{"compound": "BiSbSeTe2", "space_group": "C2/m", "system": "sheet, 2 layers", "method": "PBE+D3(BJ)", "ionization energy [eV]": 4.9}
{"compound": "cobalt", "system": "(111) surface slab, approximately 8 Å thick, with Au on the outermost Co sites", "method": "PBEsol", "⟨dNN⟩ [Å]": 2.405, "height difference Δz between the highest and lowest atoms [Å]": 6.888, "distance from a substituent to the closest unsubstituted atom of the slab [Å]": 2.872}
{"compound": "ordered Al0.5Ga0.5BN2", "space_group": "Amm2, orthorhombic", "method": "PBEsol", "static relative permittivity": 10}
{"compound": "ordered PbS0.6Te0.4", "space_group": "R-3m, rhombohedral", "method": "PET-MAD-S 1.6 (machine-learned potential)", "average volume per atom [Å^3/atom]": 30}
{"compound": "CoPt", "space_group": "P2/m, monoclinic", "experimental value": "CoPt (P4/mmm): ordered moment 1.7 μB (powder, for Co, neutron diffraction)", "method": "r2SCAN", "DOS within ~0.2 eV of EF [states/eV per atom]": 0.818, "degree of spin polarisation around EF [%]": -64.57, "largest local spin magnetic moment μ_spin [Bohr magnetons]": 2.064}
{"compound": "SnGeSi2O8", "space_group": "Cmm2", "system": "neutral O vacancy (next to 1 Ge, 1 O, 1 Si and 1 Sn), 24-atom cell", "method": "HSE06@PBE", "theoretical largest spacing between adjacent energy levels near the Fermi level [eV]": 3.575, "theoretical HOMO-LUMO gap [eV]": 3.575}
{"compound": "scandium monoselenide", "space_group": "I4/mmm, tetragonal", "system": "I_Se, (001)-oriented, in-plane biaxial strain of -1.6%, 1 of 16 sites doped", "method": "r2SCAN", "DOS within ~0.4 eV of EF [states/eV per atom]": 0.588}
{"compound": "TaMoGe2Si2", "space_group": "C2/m", "method": "SevenNet-l3i5 (machine-learned potential)", "average volume per atom [Å^3/atom]": 15}